Calculated properties

| formula | space group | system | functional | remark | theoretical direct band gap [eV] | experiment |
|---|---|---|---|---|---|---|
| Al2LuLaO6 | No. 123 | - | optB88-vdW | - | 3.697 | - |
| orthorhombic LaScO3 | Pnma | +4.5% uniaxial strain along [100], other dimensions held | HSE06 | - | 5.706 | unstrained LaScO3 (Pnma): band gap = 6.0 eV (onset of optical conductivity) |
| Ge2SbScTe5 | No. 156 | - | LDA | - | 0.461 | - |
| SnZnO2 | No. 74 | - | HSE06@PBE | - | 2.680 | - |
| ordered Mg0.5Cd0.5I1.25Cl0.75 | - | ultrathin sheet, both in-plane lattice constants changed by +1% | HSE06 | - | 3.311 | - |
| SnTi2Ba3O9 | No. 65 | uniaxially strained by -1.2% along [100] | r2SCAN | - | 2.771 | - |
| In4TeSeS2 | - | sheet | PBEsol | - | 1.182 | - |
| ordered KI0.5Br0.5 | No. 123 | - | HSE06 | - | 4.394 | - |
| TiPtSe4 | P2/m | - | r²SCAN+D3(BJ) | doubtful: the gap is so narrow that the bands may be crossed or inverted | 0.288 | - |
| strontium aluminum niobate | No. 123 | - | PBE0@PBE | - | 3.767 | - |
| GeSi9 | Imm2 | +2.25% shear strain between [100] and [001] | LDA | - | 0.695 | - |
| Cd2BaP2 | No. 164 | -2.4% equibiaxial strain in (0001) | HSE06@PBE | - | 1.393 | unstrained Cd2BaP2 (P-3m1): band gap = 1.46 eV (powder, photoluminescence) |
| rhombohedral perovskite LaGaO3 | - | +2.4% biaxial strain parallel to (0001), zero out-of-plane strain | HSE06@PBE | - | 4.309 | unstrained LaGaO3 (orthorhombic perovskite, Pnma): band gap = 4.4 eV |
| In8Sb7As | Fmm2 | - | LAK | - | 0.349 | - |
| ordered Cd0.5Hg0.5BeS2 | No. 156 | uniaxially strained by +0.75% along [0001] | TASK | - | 1.919 | - |
| aluminium vanadate | No. 113 | - | r2SCAN | - | 1.197 | - |